Computed values

r2SCAN run on Ca2YSbO6 (#148) finished: modulus of rigidity = 77 GPa, Young's modulus (Y) = 196 GPa
r²SCAN+D4 run on GeNbTe6 (#6), (101) face finished: surface energy per unit area = 0.2 J/m2
r2SCAN run on Sc-Rh-Ga compound Sc3Rh2Ga9 (#71), (012) face finished: work function = 4.2 eV
r2SCAN run on Sr-Rh-Sn compound Sr3Rh2Sn7 (#65), (151) face finished: surface energy per unit area = 0.7 J/m2
r2SCAN run on Ta2CoB2 (P4/mbm) finished: bulk modulus = 278 GPa
r2SCAN run on RhCuAl2 (Cmme) finished: modulus of rigidity = 102 GPa, Young's modulus (Y) = 256 GPa
r²SCAN+U run on Ni8TiSn7(BO3)16 (#148) (remark: the magnetic order is undecided) finished: net spin moment = 0.0 Bohr magnetons per atom
an optimally tuned hybrid with spin-orbit coupling run on Ba3Sc2O6 (I4/mmm) finished: calculated bandgap = 4.1 eV
r2SCAN run on Zr5Te4 (I4/m) finished: density = 7.01 g/cm^3, formation energy with respect to competing phases = -21 meV per atom, cohesive energy = 5.13 eV per atom, electronic density of states at the Fermi level N(E_F) = 0.62 per eV per atom
r²SCAN+rVV10 run on Rb2Ag2HfSe4 (rubidium silver hafnium selenide) (#21), neutral Hf monovacancy finished: total magnetic moment change ΔM upon vacancy formation = 0.00 Bohr magnetons
r2SCAN run on Co5Ir4 (I4/mmm) finished: E_form of the lowest-energy stoichiometric antisite pair = -0.06 eV
r²SCAN+rVV10 run on Zr2SiAsSe2 (#115) finished: enthalpy of formation = -1.2 eV per atom
HSE06 run on ordered Ga0.5Al0.5Te (#187) finished: net spin moment = 0.0 Bohr magnetons per atom
r²SCAN+rVV10 run on Bi2Te3 (bismuth telluride) (#11) finished: average volume per atom = 37 Å3/atom; vs experiment: Bi2Te3 (R-3m): volume = 33.95 Å³/atom (diffraction)
r2SCAN run on Sc6SbSe5 (C2/m) finished: net spin moment = 0.0 Bohr magnetons per atom
r2SCAN run on La-In-Bi compound La5In2Bi2 (#64) finished: average volume per atom = 35 Å3/atom
HSE06 run on Ba16Hf3Ti12SiO48 (#160), spin polarisation off finished: density = 6.50 g/cm^3
r²SCAN+rVV10 run on GaGe6Te8 (R-3) finished: net spin moment = 0.0 Bohr magnetons per atom
r2SCAN run on V3Zn2N (vanadium zinc nitride) (#213) finished: net spin moment = 0.0 Bohr magnetons per atom
DD-RSH-CAM with spin-orbit coupling run on LaCuW2O8 (lanthanum copper tungsten oxide) (#2) finished: calculated DD-RSH-CAM E_g(min. direct) − E_g(fundamental) = 0.03 eV
HSE06 run on B2AsP (#122) finished: calculated bandgap = 1.9 eV
r2SCAN run on Ca2GaAlO5 (calcium gallium aluminum oxide) (#46) finished: enthalpy of formation = -3.0 eV per atom
r2SCAN run on Ca3ScCrO6 (R-3c) finished: enthalpy of formation = -3.2 eV per atom
an optimally tuned hybrid (PBE-based) run on LaGaTe2 (P21/m) finished: short-range HFX fraction α_SR (tuned) = 23.7 %, Wannier function spread (tuning orbital) = 7.38 Å²
PBEsol with ACBN0's U's run on Cu2MgO4 (copper magnesium oxide) (#141) finished: ⟨U_p⟩ (ACBN0, most electronegative anion) = 4.1 eV
r2SCAN run on Ca2SnO4 (calcium tin oxide) (#55), (111) face finished: valence band maximum below the vacuum level = 5.0 eV
r2SCAN run on Zr4CuGe (zirconium copper germanide) (#97), (111) face finished: surface energy per unit area = 1.9 J/m2
an optimally tuned hybrid with spin-orbit coupling run on HfTiO4 (P-1) finished: calculated bandgap = 5.3 eV; vs experiment: HfTiO4 (orthorhombic, Pbcn): optical gap = 3.42 eV (film, annealed, indirect allowed transition, XPS Hf:Ti 0.38:0.62, optical absorption)
RPBE run on Zr-Pt compound Zr7Pt3 (#186), (10-10) face finished: RPBE ΔE_ads(*H) = -0.81 eV
spin-polarised G0W0 from r²SCAN (with r²SCAN+U's spin-orbit coupling added) run on MgVO3 (magnesium vanadium oxide) (#63), start: r²SCAN finished: E_g (r²SCAN+G₀W₀+SOC) = 3.59 eV, conduction band edge spin splitting (r2SCAN+G0W0 with SOC) = 0.00 eV, r2SCAN+G0W0+SOC separation between the conduction band edge and the lowest unoccupied d state = 0.00 eV
r2SCAN run on Zr4BN3 (#221) finished: average volume per atom = 13 Å3/atom
r2SCAN run on LaNi3Ge2 (lanthanum nickel germanide) (#194), (10-13) face, spin polarisation off finished: surface energy per unit area = 1.5 J/m2